First-principles data

With SevenNet-0 (machine-learned potential), we obtain for orthorhombic Zn2CrTe3 [Imm2] (under 6 GPa) a V/N of 26.8 A^3/atom.
With EAM (force field), we obtain for tetragonal Ni6PtCo [P4/mmm] a G_H of 74.81 GPa, a VRH-averaged elastic modulus E of 198.9 GPa, a single-crystal elastic constant C11 of 252.8 GPa, a single-crystal elastic constant C12 of 167.8 GPa, a single-crystal elastic constant C13 of 166.9 GPa and a single-crystal elastic constant C33 of 242.3 GPa.
With DFT-PBEsol, we obtain for Ni4GeSi [P-6m2] (at 2.5 GPa) a unit-cell edge length a of 3.910 angstrom, a lattice constant c of 4.944 angstrom, a ρ_calc of 8.512 g/cm^3, a ⟨d_NN⟩ of 2.315 angstrom, a shortest bond length from Ge to its first coordination sphere of 2.257 angstrom and a maximum first-shell Ge–neighbour separation r_max of 2.584 angstrom.
Calculations on CuPt-ordered GaInSb2 (-2.4% (0001) biaxial strain) with DFT-PBE yield an ε_zz (z normal to the (0001) plane) of 1.266 %.
With rev-vdW-DF2, we obtain for trigonal WSeTe [P3m1] (-1.2% (0001) biaxial strain) a unit-cell edge length a of 3.377 angstrom, a lattice constant c of 27.52 angstrom, a ρ_calc of 9.539 g/cm^3, a ⟨d_NN⟩ of 2.618 angstrom, a shortest bond length from W to its first coordination sphere of 2.545 angstrom and a maximum first-shell W–neighbour separation r_max of 2.719 angstrom.
With DFT-PBE, we obtain for Sn2GePb2 [R3m] a ρ_calc of 6.528 g/cm^3, a ⟨d_NN⟩ of 2.818 angstrom, a unit-cell edge length a of 4.685 angstrom, a lattice constant c of 58.15 angstrom and a Pb-site bond length averaged over the 4 nearest neighbours of 2.923 angstrom.
With PET-OMAD-S (machine-learned potential), we obtain for orthorhombic Al3AsSb2 [Imm2] a formation energy per atom of -0.21 eV/atom.
With r²SCAN+D3(BJ), we obtain for Cs3RbF4 [Cmmm] (remark: doubtful: it includes the strain energy of another functional's geometry) a formation energy per atom of -2.89 eV/atom.
With DFT-HSE06, we obtain for luzonite-type In3GaAs4 [P-43m] a computed lowest direct bandgap of 0.495 eV. Experiment gives In3GaAs4 (alloy, F-43m) a band gap of 0.57 eV (13 K, photoluminescence).
With SevenNet-l3i5 (machine-learned potential), we obtain for orthorhombic CoMo3 [Cmmm] (remark: without LO-TO splitting) an ω_max(Γ) of 213 cm^-1.
Calculations on tetragonal InPS4 [I-4] ([100] axis strained uniaxially by +2%) with DFT (LDA) (remark: doubtful) yield a directionally averaged hole effective mass (harmonic mean) of 0.937 m0.
With DFT-r2SCAN, we obtain for hexagonal AlTi4C2As [P-6m2] a V/N of 13.6 A^3/atom.
With PET-MAD-S 1.6 (machine-learned potential), we obtain for hexagonal indium monophosphide (InP) [P-6m2] a V/N of 21.6 A^3/atom. In experiments on InP (F-43m), the volume is 25.03 Å³/atom (diffraction).
Calculations on CsSrCl3 [Cmcm] with PBEsol+D3(BJ) (remark: doubtful: it relaxed to a cell whose proportions differ from the given one's by over 8%) yield a V/N of 30.1 A^3/atom.
With DFT-r2SCAN, we obtain for HfZrO4 [P-4m2] (-0.8% biaxial strain in the (001) plane) a strain-induced change in total energy of 2.852 meV atom⁻¹ and a direction-averaged in-plane stress σ_ip (positive for tension) of -4.926 GPa.
Calculations on trigonal AlB5N4P2 [P3m1] with rev-vdW-DF2 yield a directionally averaged hole effective mass (harmonic mean) of 0.486 m0.